First-principles data

HSE06@PBE run on ZrSiO4(100) (space group I-4m2), 3.7-Å-thick slab finished: calculated band gap Eg = 5.59 eV; vs experiment: bulk ZrSiO4 (amorphous): band gap 6.0 eV
HSE06@PBE run on MgZnSe2(11-20) (space group R3m), 8.2-Å-thick slab finished: calculated band gap Eg = 3.25 eV
DFT (PBEsol) run on LaLuSc2Al4O12 (space group C2/m) finished: calculated band gap Eg = 3.62 eV
HSE06 hybrid DFT run on In3AlGa2Se3Te3, nanosheet finished: calculated band gap Eg = 1.27 eV
DFT (PBE) run on Mg3Cd3Se5S (space group P31m) finished: calculated band gap Eg = 1.33 eV
PBE0@PBE run on WZ AlAs(11-20), 8.0-Å-thick slab finished: calculated band gap Eg = 2.99 eV; vs experiment: bulk AlAs (cubic, F-43m): band gap 2.16 eV (indirect)
SCAN run on ScYAl2N4 (space group P3m1) finished: calculated band gap Eg = 2.51 eV
DFT-LDA run on PbSnBr4 (space group C2/m), nanosheet, 2L finished: calculated band gap Eg = 2.04 eV
PBE0@PBE run on SrCaHf2O6 (space group I-42m) finished: calculated band gap Eg = 6.71 eV
PBE+D3 run on stishovite (SiO2) (space group P42/mnm) finished: calculated band gap Eg = 4.91 eV; vs experiment: optical gap 8.75 eV (single crystal, 290 K, optical absorption threshold)
DFT (PBE) run on chalcopyrite CuGaSe2 (space group I-42d), (110) surface, 7.9 Å film finished: calculated band gap Eg = 1.12 eV; vs experiment: bulk CuGaSe2 (chalcopyrite, I-42d): band gap 1.68 eV (300 K)
PBE0@PBE run on 1T-SnSe2 finished: calculated band gap Eg = 1.58 eV; vs experiment: band gap 1.2 eV (300 K, optical absorption)
vdW-DF-C09 run on GaP, (110)-oriented film, t ≈ 8 Å, outermost P atoms replaced with N finished: calculated band gap Eg = 0.15 eV
DFT (PBEsol) run on HfZr3O8(010) (space group Immm), 10.4-Å-thick slab finished: calculated band gap Eg = 2.58 eV
DFT (PBEsol) run on ZnSnSb2, (001)-oriented film, t ≈ 14 Å, outermost Sb atoms replaced with P finished: calculated band gap Eg = 0.00 eV
r2SCAN meta-GGA run on V12SnGeSi2 (space group Fm-3) finished: calculated band gap Eg = 0.00 eV
WC run on In3P2As (space group P3m1), (11-20) surface, 8.4 Å film finished: calculated band gap Eg = 1.09 eV
SCAN run on La8SnPb5 (space group I-4) finished: calculated band gap Eg = 0.00 eV
DFT (PBE) run on ScInAl2O6 (space group R3) finished: calculated band gap Eg = 3.34 eV
PBEsol+D3(BJ) run on GaAl3 (space group P21/m) finished: calculated band gap Eg = 0.00 eV
HSE06@PBE run on Na2PS3(110) (space group C2/m), 16.7-Å-thick slab finished: calculated band gap Eg = 3.94 eV
PBE+D3(BJ) run on LiMg2Sn(010) (space group Cm), 9.7-Å-thick slab finished: calculated band gap Eg = 0.00 eV
AM05 run on rock-salt MgSe (space group Fm-3m) finished: calculated band gap Eg = 1.79 eV; vs experiment: MgSe (zinc blende, F-43m): band gap 4.05 eV (300 K)
PBEsol0 run on Pb4HfSnSb2O13 (space group Cm) finished: calculated band gap Eg = 3.11 eV